DFT results

1. HfGe2 [Cmcm], neutral Ge vacancy (8-fold site), 30-atom cell, Hf-rich: TPSS (remark: doubtful: it includes the strain energy of another functional's geometry) formation energy E_f 0.1 eV
2. tetragonal BaAl₂Te₄ (barium aluminum telluride) [I422], (100) face, 4.2 Å slab: DFT-PBEsol calculated minimum direct band gap 2.127 eV
3. (100)-oriented rutile VO₂ surface, 4.5 Å slab: DFT-PBEsol density of electronic states g(E) within roughly 0.2 eV on either side of the Fermi level 0.391 states/eV per atom, spin polarization around the Fermi energy 97.08 %, largest on-site spin moment 0.757 μB
4. orthorhombic IrMoO₅ (iridium molybdenum oxide) [Amm2], (010) face, 3.9 Å slab: revPBE electron work function 5.5 eV
5. NaLiC2 [Imm2], (100) surface, 4.1 Å film: HSE06@PBE valence band maximum below the vacuum level 5.6 eV
6. monoclinic ZrHfSe₃S₃ [Pm]: DFT-PBE calculated maximum gap around the Fermi energy 0.265 eV, calculated electronic gap between occupied and empty levels 0.265 eV
7. CaF2-type NiSi₂, Mn_Ni, 1 in every 8 substituted: DFT (LDA) density of electronic states g(E) within roughly 0.4 eV on either side of the Fermi level 0.232 states/eV per atom
8. lautite (CuAsS) [Pnma]: DFT-r2SCAN E_form -0.3 eV atom⁻¹; vs expt.: formation enthalpy = -64.11 kJ/mol, or -0.2215 eV/atom (298 K, EMF with Cu+ solid electrolyte)
9. (010)-oriented monoclinic Pt₃Se₄Te₂ surface [C2/m], 3.9 Å slab: r2SCAN+rVV10 calculated VBM–CBM gap 0.0 eV
10. monoclinic Pt₃TeSe₅ [Cm], V_Pt⁰ (next to 6 Se), 27-atom supercell, elemental reference states: PET-OMAD-S (machine-learned potential) (remark: doubtful: it includes the strain energy of another functional's geometry) formation energy E_f 2.1 eV
11. InGaSe2 [P-3m1], sheet, 3 layers: PBE+D3(BJ) (remark: doubtful) valence band maximum below the vacuum level 5.5 eV
12. (100)-oriented orthorhombic HgCd₂SSe₂ surface [Imm2], 4.3 Å slab: DFT-PBEsol valence band maximum below the vacuum level 5.6 eV